Calculated properties

* BiCu3S3 in P212121: r²SCAN average volume per atom 19 Å^3/atom [experimental value: volume 19.26 Å³/atom (diffraction)]